First-principles data

Task: estimate the r2SCAN with HSE06 band edges result for a Beᵢ center in ZnBe₂Se₃ (Cc, No. 9) (growth conditions giving the lowest defect formation energy) (remark: further charges may be stable).
Answer: formation energy E_f of the defect with charge -4 for a Fermi level at the top of the valence band 17.98 eV

In experiments on Cr2As (P4/nmm), the volume is 13.64 Å³/atom (diffraction).
Task: estimate the r2SCAN meta-GGA result for Cr₂As (P4/nmm, No. 129).
Answer: volume per atom 15.6 Å3/atom